Formula  Space group  System  Functional  Remark  Result  experiment
CdZn3O4  P-4m2  -0.5% uniaxial strain along [001]  PBEsol  -  energy relative to the unstrained cell 0.048 meV/atom; uniaxial stress, positive in tension -0.238 GPa  -
KSeO2H  P21/m  -  r2SCAN  -  shear modulus (Hill average) 9.16 GPa; Young's modulus (Hill average) 23.68 GPa; Poisson's ratio (Hill average) 0.292; longitudinal speed of sound in a polycrystal 3.271 km/s; transverse speed of sound in a polycrystal 1.773 km/s  -
RbK2TlBr4  P2/m  +3.6% biaxial strain in the (001) plane, other dimensions held  PBEsol  -  energy relative to the unstrained cell 9.423 meV/atom; mean in-plane stress, positive in tension 1.066 GPa  -
GaSnIO6  P312  -  PBEsol  -  hole mass (harmonic mean over directions) 0.476 m_e; shear modulus (Hill average) 42.54 GPa; Young's modulus (Hill average) 111.7 GPa; elastic constant C11 210.2 GPa; elastic constant C12 108.7 GPa  -
ordered GaP0.5Sb0.5  Cm  -  PET-OMAD-S (machine-learned potential)  -  lowest optical phonon at the zone centre (negative if imaginary) 45.98 cm⁻¹  -
Cd2Zn2SeTe3  Cm  -  HSE06  -  calculated smallest direct gap 1.476 eV; hole mass (harmonic mean over directions) 0.249 m_e  -
BaNiO3  P63mc  -  PBEsol  -  lattice constant a 5.587 Å; lattice constant c 4.792 Å; density 6.256 g/cm³; mean distance to the nearest neighbour 2.054 Å  a = 5.631, c = 4.808 Å (diffraction)
ScIn3Se6  R3  -  PBEsol  without LO-TO splitting  highest zone-center phonon frequency 229 cm⁻¹  -
magnesium orthogermanate  P-3m1  -  DD-RSH-CAM  -  calculated band gap 7.52 eV  Mg2GeO4 (spinel, Fd-3m): optical gap 5.1 eV (film, spectroscopic ellipsometry)
Ta2NbAsSb2  Amm2  -  HSE06  -  lowest optical phonon at the zone centre (negative if imaginary) 101.0 cm⁻¹  -
V2Ni3Pd  Pmm2  -  LDA  -  density of states within about 0.4 eV of the Fermi level 0.874 states/eV per atom  -
Sc2NiAl8  P4/mmm  -  LDA  -  calculated band gap 0.00 eV  -
Ni4CdSb  C2/m  -  HSE06  doubtful  volume 13.4 Å³ per atom  -
RhAlCl6  C2  -  SevenNet-0+D3(BJ) (machine-learned potential)  -  formation energy -1.23 eV per atom  -
Ti3Sn  Pm-3n  -  PBEsol  -  lowest optical phonon at the zone centre (negative if imaginary) 93.12 cm⁻¹  -
HfZr3S3Se5  P3m1  -  LDA  -  calculated band gap 0.00 eV  -
TiNbFe  Imma  -  HISS  without LO-TO splitting  highest zone-center phonon frequency 367 cm⁻¹  -
YZrCd2  P4/mmm  -  PET-MAD-S 1.6 (machine-learned potential)  -  volume 23.7 Å³ per atom  -
Be3ZnSe4  P-43m  at 12 GPa  TASK  -  calculated band gap 3.69 eV  -
Be2Zn2TeS3  Cm  -  r2SCAN  -  volume 18.8 Å³ per atom  -
Li2HgSnSSe3  Cm  -  r2SCAN  -  hole mass (harmonic mean over directions) 0.455 m_e; shear modulus (Hill average) 14.83 GPa; Young's modulus (Hill average) 39.12 GPa; Poisson's ratio (Hill average) 0.319; longitudinal speed of sound in a polycrystal 3.361 km/s  -
Cr3S2  I4/mmm  -  r2SCAN+D3(BJ)  -  density of states within about 0.2 eV of the Fermi level 0.978 states/eV per atom  -
ScCuRhSi2  I-4m2  -  rSCAN  -  formation energy -0.76 eV per atom  -
K2ScSbS4  P2/m  -  r2SCAN  -  mean electronic relative permittivity 6.557; long-wavelength refractive index (mean over directions) 2.561  -
C6H4ClNO2  P1  -  r2SCAN+D3(BJ)  -  longest distance from N to its first shell of neighbours 1.338 Å  -
Y2VCu3  R-3m  -  HSE06  -  net magnetic moment 0.70 μB per atom  -
ZrAuLi  I4mm  constrained to the ZrAuCu lattice  HSE06  -  mean Fermi velocity 2.344 10⁵ m/s  -
HfZrMo2Ge2  I4mm  -  MACE-MPA-0 (machine-learned potential)  -  elastic constant C44 78.96 GPa; Poisson's ratio (Hill average) 0.354  -
Pb2Ti3O8  C2/m  -  SevenNet-l3i5 (machine-learned potential)  without LO-TO splitting  highest zone-center phonon frequency 639 cm⁻¹  -
AuCd2GaTe4  I-42m  -  B3LYP  -  volume 34.5 Å³ per atom  -
AuAsS2  Pm  -  SevenNet-l3i5+D3(BJ) (machine-learned potential)  doubtful: it relaxed to a cell whose proportions differ from the given one's by over 8%  formation energy -0.04 eV per atom  -
Pd3FeZn2  P4/mmm  constrained to the Pd3FeCu2 lattice  HSEsol  -  net magnetic moment 0.62 μB per atom  -